Calculations on LiNbIrGa (space group F-43m, cubic) with BEEF-vdW yield a minimum optical phonon frequency ω_min at the Γ point (imaginary modes negative) of 177.9 1/cm.
With BEEF-vdW, we obtain for ordered Zn0.25Hg0.75Te (space group Amm2, orthorhombic) a minimum optical phonon frequency ω_min at the Γ point (imaginary modes negative) of 10.05 1/cm.
With DFT-PBEsol, we obtain for scandium niobate (ScNbO4) (space group Cmc2_1, orthorhombic) (+2.4% isotropic strain within the (001) plane) a minimum optical phonon frequency ω_min at the Γ point (imaginary modes negative) of -61.40 1/cm.
Calculations on Na2ScO6Br (space group R-3, rhombohedral) with DFT-PBEsol yield a minimum optical phonon frequency ω_min at the Γ point (imaginary modes negative) of 88.31 1/cm.
With r2SCAN+D4, we obtain for beryllium telluride (BeTe) (space group P4_2/mnm, tetragonal) (+1% uniaxial strain parallel to [110]) a minimum optical phonon frequency ω_min at the Γ point (imaginary modes negative) of 22.80 1/cm, an orientationally averaged electronic relative permittivity εr,∞ of 6.545 and a zero-frequency electronic refractive index (directional average) of 2.558. When unstrained BeTe (F-43m) is measured, the electronic permittivity is 6.9 and the refractive index is 2.65 (at 589 nm).
Calculations on CaCdCu4O6 (space group Pmm2, orthorhombic) (+3% isotropic strain within the (100) plane) with DFT-r2SCAN yield a minimum optical phonon frequency ω_min at the Γ point (imaginary modes negative) of 70.89 1/cm.
Calculations on Ga4N2PAs (space group P3m1) with DFT-PBEsol yield a minimum optical phonon frequency ω_min at the Γ point (imaginary modes negative) of 51.31 1/cm.
With DFT-r2SCAN, we obtain for ordered InAs0.4Sb0.6 (space group R3m, rhombohedral) a minimum optical phonon frequency ω_min at the Γ point (imaginary modes negative) of 27.05 1/cm, a mean phonon thermal conductivity κph at a temperature of 300 K of 10.88 W/(m·K), a κph(300 K) perpendicular to the c axis of 11.58 W/(m·K) and an isotopically pure lattice thermal conductivity κ_pure at room temperature, averaged over x, y and z of 10.92 W/(m·K).
Calculations on PbGeTe4 (space group I422, tetragonal) (+0.5% isotropic strain within the (001) plane) with DFT-PBEsol yield a minimum optical phonon frequency ω_min at the Γ point (imaginary modes negative) of -89.88 1/cm.
Calculations on Mg2HgGe (space group Fm-3m, cubic) with DFT (LDA) yield a minimum optical phonon frequency ω_min at the Γ point (imaginary modes negative) of 72.80 1/cm.
Calculations on Cu3Ir4Sn2 (space group P-3m1, trigonal) (constrained to the Cu3Ir4Ge2 lattice) with DFT-PBEsol yield a minimum optical phonon frequency ω_min at the Γ point (imaginary modes negative) of 73.45 1/cm.
With SevenNet-l3i5+D3(BJ) (machine-learned potential), we obtain for SrMg2Bi2 (space group I4/mmm, tetragonal) (ε_biax = +2% in the (001) plane, all other strains zero) a minimum optical phonon frequency ω_min at the Γ point (imaginary modes negative) of 28.02 1/cm.
With MACE-MPA-0 (machine-learned potential), we obtain for epsilon-dititanium nitride (space group P4_2/mnm, tetragonal) (-3% isotropic strain within the (110) plane) a minimum optical phonon frequency ω_min at the Γ point (imaginary modes negative) of 73.47 1/cm.
Calculations on Cu2Si (space group P-62m, hexagonal) with DFT-PBEsol yield a minimum optical phonon frequency ω_min at the Γ point (imaginary modes negative) of 87.76 1/cm, a phonon-limited in-plane resistivity ρab at room temperature of 15.08 μΩ-cm, a phonon-limited resistivity along the c axis at room temperature of 16.47 μΩ-cm, a λ of 0.324 and a 300 K electron mean free path of 11.23 nm.
Calculations on In5Ga2P7 (space group R3m, rhombohedral) with DFT-r2SCAN yield a minimum optical phonon frequency ω_min at the Γ point (imaginary modes negative) of 33.38 1/cm, a mean phonon thermal conductivity κph at a temperature of 300 K of 29.34 W/(m·K), a κph(300 K) perpendicular to the c axis of 31.75 W/(m·K), a lattice thermal conductivity κL along c at room temperature of 24.52 W/(m·K) and an isotopically pure lattice thermal conductivity κ_pure at room temperature, averaged over x, y and z of 29.67 W/(m·K).
With DFT (LDA), we obtain for CdAlPSe (space group R3m, rhombohedral) a minimum optical phonon frequency ω_min at the Γ point (imaginary modes negative) of 62.33 1/cm.
Calculations on Co4Zn (space group I4/m, tetragonal) (external pressure of 12 GPa) with DFT-PBEsol yield a minimum optical phonon frequency ω_min at the Γ point (imaginary modes negative) of 197.0 1/cm.
With HISS, we obtain for τ-manganese aluminum (-0.5% uniaxial strain parallel to [100]) (remark: doubtful) a minimum optical phonon frequency ω_min at the Γ point (imaginary modes negative) of 221.2 1/cm.
With PET-OMAD-S (machine-learned potential), we obtain for BaTl2Te4 (space group Cccm, orthorhombic) a minimum optical phonon frequency ω_min at the Γ point (imaginary modes negative) of 14.42 1/cm.
Calculations on In3AlP2Sb2 (space group Pmm2) with DFT-r2SCAN yield a minimum optical phonon frequency ω_min at the Γ point (imaginary modes negative) of 37.12 1/cm, a mean phonon thermal conductivity κph at a temperature of 300 K of 11.59 W/(m·K) and an isotopically pure lattice thermal conductivity κ_pure at room temperature, averaged over x, y and z of 11.65 W/(m·K).
With PET-OMAD-S (machine-learned potential), we obtain for ordered Ga0.75Al0.25P0.25As0.75 (space group R3m, rhombohedral) (-2.4% isotropic strain within the (11-20) plane) a minimum optical phonon frequency ω_min at the Γ point (imaginary modes negative) of 43.17 1/cm.
With SevenNet-0 (machine-learned potential), we obtain for AgMgBO3 (space group P-1, triclinic) a minimum optical phonon frequency ω_min at the Γ point (imaginary modes negative) of 59.84 1/cm.
Calculations on SrRu2GeAs (space group I4mm, tetragonal) (+1% isotropic strain within the (001) plane) with DFT-r2SCAN yield a minimum optical phonon frequency ω_min at the Γ point (imaginary modes negative) of 114.2 1/cm.
Calculations on CeIrSi3 (space group I4mm) with SevenNet-0 (machine-learned potential) yield a minimum optical phonon frequency ω_min at the Γ point (imaginary modes negative) of 71.41 1/cm.
Calculations on CaZnF5 (space group C2/c, monoclinic) with PET-MAD-S 1.6 (machine-learned potential) yield a minimum optical phonon frequency ω_min at the Γ point (imaginary modes negative) of 47.40 1/cm.
Calculations on TaTi2InB (space group P4/mmm, tetragonal) with DFT-PBEsol yield a minimum optical phonon frequency ω_min at the Γ point (imaginary modes negative) of 111.1 1/cm.
With DFT-r2SCAN, we obtain for MgZn2Se2Te (space group Cmc21) a minimum optical phonon frequency ω_min at the Γ point (imaginary modes negative) of 45.09 1/cm, a mean phonon thermal conductivity κph at a temperature of 300 K of 9.168 W/(m·K) and an isotopically pure lattice thermal conductivity κ_pure at room temperature, averaged over x, y and z of 9.544 W/(m·K).
Calculations on GaAsO3 (space group R3m, rhombohedral) with DFT-PBEsol yield a minimum optical phonon frequency ω_min at the Γ point (imaginary modes negative) of 189.1 1/cm, an orientationally averaged electronic relative permittivity εr,∞ of 4.204, a zero-frequency electronic refractive index (directional average) of 2.050 and a signed birefringence (nε − nω) of -0.064.
With PET-OMat-S (machine-learned potential), we obtain for NbCo3Si4 (space group R3, rhombohedral) a minimum optical phonon frequency ω_min at the Γ point (imaginary modes negative) of 111.9 1/cm.
Calculations on Nb5Ga (space group Cmmm) with DFT-PBEsol yield a minimum optical phonon frequency ω_min at the Γ point (imaginary modes negative) of 95.45 1/cm.
With HSE06+D3(BJ), we obtain for CuO2F6 (space group P-1, triclinic) (external pressure of 1 GPa) a minimum optical phonon frequency ω_min at the Γ point (imaginary modes negative) of 50.06 1/cm.
With DFT-PBEsol, we obtain for rutile molybdenum dioxide (space group P4_2/mnm, tetragonal) a minimum optical phonon frequency ω_min at the Γ point (imaginary modes negative) of 145.6 1/cm.